## Li3AlGa2S3Se3 in Cm, (010) face, 5.5 Å film
HSE06@PBE results
ionization potential: 5.68 eV

## LiCoPO4 in I-4, (100) surface, 4.8 Å film
WC results
magnetic moment: 0.43 μB/atom

## ZrMoCS in P-6m2, P substituting for S (next to 6 Mo), 12.5% P
DFT-PBEsol results
density of states within about 0.4 eV of the Fermi level: 0.463 states/eV per atom

## GeSi3 in P-4m2, Sb substituting for Ge, 1 in 8
DFT (LDA) results
remark: doubtful: it includes the strain energy of another functional's geometry
substitution energy: 0.92 eV

## zinc-blende GaN in F-43m, (110) surface, 8.0 Å film
DFT-PBE results
surface energy: 1.71 J/m2

## ordered Cs0.5Rb0.5I in P4/mmm
DFT-PBEsol results
lattice constant a: 6.285 Å
lattice constant c: 4.441 Å

## HfZrTi2Se8 in P2/m, As substituting for Se (site 3 of 4), 1 in 16
PBE+D3(BJ) results
density of states within about 0.4 eV of the Fermi level: 0.317 states/eV per atom

## ordered LiGaTe0.5Se1.5 in Fmm2
PET-OMat-S (machine-learned potential) results
formation energy: -0.82 eV/atom

## TiTa2NbC4 in R3m, Hf_{Ti}, 1 in 4
PET-OMat-S (machine-learned potential) results
substitution energy: -0.11 eV

## InAl6P5As2 in Imm2, neutral P-on-As antisite (next to 2 Al and 2 In), 28-atom cell, from the pure elements
DFT-PBE results
remark: doubtful: it includes the strain energy of another functional's geometry
formation energy: -0.31 eV

## alpha-Ga, (010) face, 11.5 Å film
DFT (LDA) results
work function: 4.62 eV
experiment: Ga (Cmce): work function 4.36 eV

## FeNi2Pt in P4/mmm
BLYP results
density of states within about 0.4 eV of the Fermi level: 0.902 states/eV per atom
spin polarisation near the Fermi level: -56.92 %
largest spin moment on one atom: 2.928 μB

## Ag, film with its surfaces parallel to the (0001) planes, about 14 Å thick
DFT-PBE results
work function: 4.41 eV

## chalcopyrite CuGaS2 in I-42d, (110) face, 5.6 Å film
DFT-PBEsol results
electron affinity: 4.59 eV

## 1T-VTe2 in P-3m1, sheet, 4 layers
r2SCAN+rVV10 results
work function: 5.05 eV
experiment: VTe2 (P-3m1): work function 4.7 eV (film, 1 layer, (001) face, 300 K, synchrotron photoemission)

## TiIrO4 in Cmmm
DFT-PBEsol results
bulk modulus: 261 GPa

## CaPd2Si2 in I4/mmm
DFT-PBE results
density of states within about 0.4 eV of the Fermi level: 0.507 states/eV per atom

## MnBi in P63/mmc, (10-10) face, 11.2 Å film
DFT-PBEsol results
work function: 4.31 eV

## Sb2S3 in Pnma
MACE-MPA-0+D3(BJ) (machine-learned potential) results
volume: 24.0 Å³/atom
experiment: volume 24.37 Å³/atom (diffraction)

## rhombohedral WS2, 2D sheet, 2 layers
r2SCAN+rVV10 results
remark: doubtful
electron affinity: 3.99 eV

## YNi2Ge2 in I4/mmm
DFT (LDA) results
density of states within about 0.4 eV of the Fermi level: 0.652 states/eV per atom

## Ge5C in P-62m, v_{C}⁰, 36-atom cell, C-rich
MACE-MPA-0 (machine-learned potential) results
formation energy: 0.04 eV

## AlInGa6N8 in Cm
DFT (LDA) results
electron effective mass: 0.17 m_e

## NbMoReS6 in Cm
r2SCAN+D3(BJ) results
calculated band gap: 0.57 eV

## NaCl-type ScSb, (001) face, 11.8 Å film
DFT-PBEsol results
density of states within about 0.2 eV of the Fermi level: 0.173 states/eV per atom

## ZrPtS2Se2 in Pm
r2SCAN+D3(BJ) results
formation energy: -1.03 eV/atom

## ordered Mg0.75Zn0.25O in Pmm2, v_{O}⁰ (site 2 of 4), under +0.75% of biaxial strain in the (010) plane ({0001} on the underlying hexagonal axes), 32-atom cell, from the pure elements
MACE-MPA-0+D3(BJ) (machine-learned potential) results
formation energy: 5.64 eV

## Co3Fe2NiP4 in Pmm2
DFT-PBE results
remark: doubtful: the cell and its end members may not have kept one structure
energy of mixing from Co3Ni3P4 and Co3Fe3P4 in the Pmm2 structure: -16.15 meV/atom

## CV2, film with its surfaces parallel to the (10-10) planes, about 10 Å thick
DFT-PBE results
density of states within about 0.2 eV of the Fermi level: 0.848 states/eV per atom

## InSb
PET-OMAD-S (machine-learned potential) results
bulk modulus: 49 GPa
experiment: bulk modulus 46.5 GPa (zincblende, ultrasonic)

## Mn2SbBi in P-6m2, (11-20) face, 6.3 Å film
DFT-PBE results
magnetic moment: 1.78 μB/atom

## Ca3MnO4 in C2/m
PBE+U results
largest spin moment on one atom: 4.578 μB